Computed values

formula  symmetry  system  functional  result  experiment
LiV2F7  No. 15  -  PBE+U  cell length a 17.56 Å; b 4.929 Å; c lattice constant 5.596 Å; conventional-cell β 91.80 deg  -
Ce3TaO6Cl3  No. 176  -  DFT (PBEsol)  cell length a 9.162 Å; c lattice constant 5.337 Å; ρ 6.880 g cm⁻³; mean nearest-neighbor separation 2.287 Å; shortest Ce–X distance (X in the first shell) 2.321 Å; longest Ce–X distance (X = first-shell neighbor) 2.572 Å  a = 9.317, c = 5.356 Å (diffraction)
HfTaNb2Si4  No. 47  at 20 GPa  DFT (PBE)  cell length a 3.526 Å; b 4.481 Å; c lattice constant 7.419 Å; ρ 9.315 g cm⁻³; mean nearest-neighbor separation 2.551 Å  -
TaMoS2Te2  No. 156  +1.6% biaxial strain in the (0001) plane  PBE+D3(BJ)  cell length a 3.445 Å; c lattice constant 12.66 Å; ρ 7.611 g cm⁻³; mean nearest-neighbor separation 2.556 Å; shortest Mo–X distance (X in the first shell) 2.443 Å; longest Mo–X distance (X = first-shell neighbor) 2.729 Å  -
ScInAl2N4  Pm  +2.4% uniaxial strain along [010]  DFT (PBE)  cell length a 5.161 Å; b 3.394 Å; c lattice constant 5.873 Å; ρ 4.354 g cm⁻³; mean nearest-neighbor separation 1.959 Å; shortest N–X distance (X in the first shell) 1.890 Å  -
CrFeCo2N4  No. 8  -  DFT (r2SCAN)  cell length a 9.927 Å; b 3.003 Å; c lattice constant 5.206 Å; ρ 6.123 g cm⁻³; mean nearest-neighbor separation 1.801 Å; conventional-cell β 100.1 deg  -
Mo2Re2S5Se3  No. 6  -0.8% uniaxial strain along [010]  PBE+D3(BJ)  cell length a 5.532 Å; b 3.126 Å; c lattice constant 12.36 Å; ρ 7.470 g cm⁻³; mean nearest-neighbor separation 2.422 Å; shortest Mo–X distance (X in the first shell) 2.390 Å  -
Ti2MoN3  No. 164  -  DFT (PBEsol)  cell length a 2.958 Å; c lattice constant 7.501 Å; ρ 6.830 g cm⁻³; mean nearest-neighbor separation 2.104 Å  -
Bi2TiAlO6  No. 123  -  DFT (r2SCAN)  cell length a 3.865 Å; c lattice constant 7.703 Å; ρ 8.497 g cm⁻³; mean nearest-neighbor separation 2.056 Å; shortest Al–X distance (X in the first shell) 1.870 Å; longest Al–X distance (X = first-shell neighbor) 1.932 Å  -
CaH2 (calcium hydride)  No. 136  at 16 GPa  DFT (PBE)  cell length a 4.341 Å; c lattice constant 3.637 Å; ρ 2.040 g cm⁻³; mean nearest-neighbor separation 2.019 Å; ⟨d_NN⟩ (Ca site, 6-fold coordination) 2.073 Å  CaH2 (orthorhombic, Pnma) at ambient pressure: density 1.9 g/cm³ (calculated from unit cell)
TiNbSi4  No. 38  -  DFT (PBE)  cell length a 3.594 Å; b 3.552 Å; c lattice constant 13.79 Å; ρ 4.774 g cm⁻³; mean nearest-neighbor separation 2.518 Å; shortest Si–X distance (X in the first shell) 2.419 Å  -
RuCoSi4  R-3m  at 10 GPa  DFT (r2SCAN)  cell length a 3.656 Å; c lattice constant 20.26 Å; ρ 5.785 g cm⁻³; mean nearest-neighbor separation 2.268 Å  -